First-principles data

* GaBP2 in R3m, rhombohedral, neutral copper in an interstitial position (Cu_i), +1% biaxial strain in the (0001) plane (cubic {111}), 28-atom supercell: DFT (PBE) (remark: doubtful: the moment doesn't fit the electron count, so bands are partly filled on this k-mesh) total magnetization of the cell 0.556 Bohr magnetons, largest on-site spin moment 0.038 Bohr magnetons
* TiNb3Ru6Al2 in P-3m1, trigonal, (10-10) facet, d_slab = 7.5 Å: DFT (r2SCAN) D(E) averaged from about 0.2 eV below to about 0.2 eV above E_F 0.618 states/eV per atom
* VO2(B) in C2/m, (100) surface, 5.7 Å film: DFT (PBE) D(E) averaged from about 0.4 eV below to about 0.4 eV above E_F 0.299 states/eV per atom, spin polarisation of the electronic states near the Fermi level 93.91 %, largest on-site spin moment 0.744 Bohr magnetons
* Hf2N2ClBr in R3m, rhombohedral, 2D form, 1 layer thick: r²SCAN+rVV10 (remark: doubtful) ionization energy 6.65 eV
* In3Ga2P2As3 in R3m, rhombohedral, (11-20) facet, d_slab = 8.2 Å: DFT (LDA) (remark: doubtful: it includes the strain energy of another functional's geometry) surface energy 0.70 J m⁻²
* ZrTa2C3 in P-3m1, trigonal, (10-10) facet, d_slab = 5.5 Å: DFT (PBEsol) average nearest-neighbor distance 2.037 Å, geometric slab thickness excluding atomic radii 4.306 Å, closest atom–atom distance 1.983 Å
* BaSrH3NO6 in P-6, hexagonal: PBE+D3(BJ) (remark: doubtful) direction-averaged hole mass m_h (harmonic mean) 4.030 m_0
* GaAlAs2 in Pmc21, orthorhombic, (010) facet, d_slab = 13.8 Å: PBE0@PBE theoretical E_gap 2.54 eV
* PtAl2 in I4/mcm, tetragonal, (100) facet, d_slab = 12.2 Å: DFT (PBEsol) (remark: doubtful: it includes the strain energy of another functional's geometry) surface energy 1.53 J m⁻²
* PbTiBr6 in R3, rhombohedral, 2D form, 4 monolayers: DFT (PBEsol) (remark: doubtful) ionization energy 6.87 eV
* tetragonal rutile SnO2, (001) facet, d_slab = 4.8 Å: DFT (PBEsol) ionization energy 6.25 eV [experiment: SnO2 (rutile, P42/mnm): ionisation energy = 8.5 eV]
* Co2NiSi6 in P-3m1, trigonal: DFT (PBEsol) atomic volume 12.6 A^3/atom